First-principles data

triclinic PdSe2Br6 [P-1], at a pressure of 3 GPa; GW (G₀W₀@r2SCAN); computed smallest direct gap 1.934 eV
orthorhombic InGaAsSb [I2_12_12_1]; HSE06; computed smallest direct gap 0.309 eV
cubic Rb2SrOsO6 [Fm-3m], constrained to the K2SrOsO6 lattice; DD-RSH-CAM; computed smallest direct gap 2.883 eV
orthorhombic InGaAlSb3 [C222_1]; GW (G₀W₀@r2SCAN); computed smallest direct gap 1.119 eV
Rb2AuBr [R3m]; HSE06; computed smallest direct gap 3.518 eV
VMnAl2 [F-43m]; HISS; computed smallest direct gap 0.653 eV
rhombohedral MgCdZn2Te4 [R3m]; DSH; computed smallest direct gap 2.398 eV
rhombohedral HgZn4Se2Te3 [R3m]; RS-DDH+SOC; computed smallest direct gap 0.732 eV
zincblende magnesium sulfide; GLLB-SC; computed smallest direct gap 6.359 eV
orthorhombic Al2BiSbO8 [Immm]; LDA; computed smallest direct gap 0.442 eV
monoclinic InAl3P3As [Pm]; GW (G₀W₀@HSE06); computed smallest direct gap 2.695 eV
monoclinic Sr2YAgS4 [P2/m]; GGA-PBEsol; computed smallest direct gap 1.214 eV
tetragonal ScInAl2N4 [P-4m2], under biaxial strain of +0.8% in the (001) plane; HSEsol; computed smallest direct gap 3.159 eV
cubic BaLu2O4 [Fd-3m]; r2SCAN50; computed smallest direct gap 8.179 eV
rhombohedral Zn2SeTe [R3m], under biaxial strain of +3% in the (0001) plane, other dimensions fixed; HSE06; computed smallest direct gap 1.436 eV; vs measured: unstrained ZnSe0.5Te0.5 (alloy, F-43m): band gap = 2.3 eV
rhombohedral Mg2Cd3Te5 [R3m], under biaxial strain of -3% in the (10-10) plane, other dimensions fixed; MS0; computed smallest direct gap 1.537 eV; vs measured: Cd0.6Mg0.4Te (alloy, F-43m): band gap = 2.35 eV (film, 5 K)